{"compound": "orthorhombic AlGa₂P₂Sb", "space_group": "Imm2, No. 44", "system": "-0.75% (001) biaxial strain", "method": "DFT-PBEsol", "cell length a [Å]": 3.981, "unit-cell edge length b [Å]": 3.983, "c-axis lattice parameter [Å]": 17.15, "D_calc [g/cc]": 4.278, "average nearest-neighbor distance ⟨dNN⟩ [Å]": 2.418, "shortest bond length from Ga to its first coordination sphere [Å]": 2.385}
{"compound": "trigonal beryllium dichloride", "space_group": "P3₁21, No. 152", "method": "DFT-PBE", "remark": "without LO-TO splitting", "highest Γ-point phonon frequency [cm^-1]": 585}
{"compound": "C40 NbSi2", "space_group": "P6222", "method": "DFT-r2SCAN", "volume [Å³ per atom]": 14.6, "measured": "volume = 14.60 Å³/atom (diffraction)"}
{"compound": "WC-type MoN", "space_group": "P-6m2", "system": "+2.4% biaxial strain in the (0001) plane", "method": "DFT (LDA)", "lowest zone-centre optic mode frequency (negative when imaginary) [cm^-1]": 486.8}
{"compound": "monoclinic Mo₂Nb₂SSe₅", "space_group": "Pm, No. 6", "method": "r²SCAN+rVV10", "electronic density of states near the Fermi level (within about 0.2 eV) [states/eV per atom]": 0.393}
{"compound": "tetragonal AlH₄Tl", "space_group": "I4/mcm, No. 140", "system": "+4.5% equibiaxial strain in (001), other strain components zero", "method": "DFT-HSE06", "calculated electronic band gap [eV]": 1.00}
{"compound": "Ni4GeSi3", "space_group": "P21", "method": "MACE-MPA-0 (machine-learned potential)", "Hill shear modulus [GPa]": 69.58, "Young's modulus E in the Hill approximation [GPa]": 181.9, "Poisson's ratio νH in the Hill approximation": 0.307, "polycrystalline longitudinal sound velocity [km s⁻¹]": 6.190, "polycrystalline transverse sound velocity [km s⁻¹]": 3.268, "Debye temperature derived from elastic moduli [K]": 469.0}
{"compound": "rhombohedral Cl₁₂GaK₄Ta", "space_group": "R-3m, No. 166", "method": "DFT-HSE06", "calculated electronic band gap [eV]": 2.59}